Calculated properties

* Ga2CO in P3m1: SevenNet-l3i5 (machine-learned potential) polycrystalline shear modulus in the Voigt-Reuss-Hill approximation 53.50 GPa, polycrystalline Young's modulus (Hill) 141.6 GPa, elastic constant C11 240.1 GPa, elastic constant C12 136.2 GPa, elastic constant C13 79.49 GPa, elastic constant C33 171.2 GPa
* ZrTiSi2 in Pmm2, at 10 GPa: WC (remark: doubtful) mean carrier speed at the Fermi energy 4.882 10⁵ m/s
* Li4AgF5 in C2/m, +0.75% equibiaxial strain in (001): PBE mean atomic volume 11 Å³/atom
* RuNi3Ge2Si2 in Pm: PBE N(E) within ~0.2 eV of EF 0.267 states/eV per atom
* CoNiSi2 in P4/mmm, -3.6% equibiaxial strain in (100): LDA mean atomic volume 10 Å³/atom
* HfSi in Cmmm: r²SCAN N(E) within ~0.2 eV of EF 0.438 states/eV per atom
* GeSi2N4 in P21/m, -2.4% biaxial strain in the (001) plane: GFN1-xTB (tight binding) energy relative to the unstrained structure 13.28 meV per atom, average in-plane stress (tensile positive) -7.640 GPa
* hexagonal BN, applied [11-20]–[1-100] shear of +1.5%: rev-vdW-DF2 energy relative to the unstrained structure 2.146 meV per atom, shearing stress (τ) 5.129 GPa
* Ba2LaTaO6 in C2/m: PBE mean atomic volume 16 Å³/atom
* Ga2PAs in P3m1: PBEsol elastic-constant Debye temperature TD 375.0 K
* Hf2WSiC4 in P3m1, at 4 GPa: r²SCAN a 3.351 angstrom, unit cell dimension c 11.05 angstrom, volumetric mass density 9.536 g/cm^3, nearest-neighbor distance averaged over all atoms 1.990 angstrom, minimum distance from Si to its nearest neighbors 1.892 angstrom, longest center-to-vertex distance in the Si coordination polyhedron 1.996 angstrom
* CsCr3TaO9 in Pmn2_1: r²SCAN maximum local spin moment 2.370 μB
* TaTi2Co8Ni in Pmm2: MACE-MPA-0 (machine-learned potential) mean atomic volume 12 Å³/atom
* BaFe2P2O8 in P-1: PBE maximum local spin moment 3.578 μB; vs measured: BaFe2P2O8 (R-3): ordered moment = 5 μB (for Fe, powder neutron diffraction)
* ScIn2Al3N6 in P3m1: vdW-DF-C09 (remark: doubtful: it includes the strain energy of another functional's geometry) E_form -1.1 eV per atom
* MgO in Fm-3m, at 10 GPa: PBEsol a 4.133 angstrom, volumetric mass density 3.792 g/cm^3, nearest-neighbor distance averaged over all atoms 2.067 angstrom, minimum distance from Mg to its nearest neighbors 2.067 angstrom, longest center-to-vertex distance in the Mg coordination polyhedron 2.067 angstrom, volume change -5.368 %; vs measured: MgO (NaCl type, Fm-3m) at ambient pressure: a = 4.21 Å (273 K, regression of lattice parameter data, value at 0 C); MgO (periclase, Fm-3m) at ambient pressure: density = 3.58 g/cm³ (298 K)
* Hg2Ge in Fm-3m: PBEsol volumetric mass density 11.03 g/cm^3, nearest-neighbor distance averaged over all atoms 2.851 angstrom, a 6.583 angstrom, average distance from the Hg site to its 4 nearest neighbors 2.851 angstrom
* stishovite (SiO2) in P4_2/mnm: WC theoretical VBM–CBM gap 5.6 eV; vs measured: optical gap = 8.75 eV (single crystal, 290 K, optical absorption threshold)
* monoclinic InSe in C2/m: optB88-vdW mean atomic volume 27 Å³/atom
* TiOSe in F-43m, at the lattice parameters of ZrOSe: MACE-MPA-0 (machine-learned potential) lowest zone-center optical phonon frequency (negative if imaginary) -130.9 cm^-1
* BaPbHf2O6 in Amm2: PBE0 theoretical smallest direct gap 5.916 eV
* WC-type CrC in P-6m2, -1% biaxial strain in the (0001) plane: rSCAN mean atomic volume 8 Å³/atom
* Ti4Ni3P8 in P-4m2: PBE mean atomic volume 14 Å³/atom
* In2SbBi in P2_1/m, +2.4% equibiaxial strain in (001): PBEsol a 4.982 angstrom, length of lattice vector b 4.947 angstrom, unit cell dimension c 9.422 angstrom, volumetric mass density 8.014 g/cm^3, nearest-neighbor distance averaged over all atoms 3.031 angstrom, minimum distance from Bi to its nearest neighbors 3.089 angstrom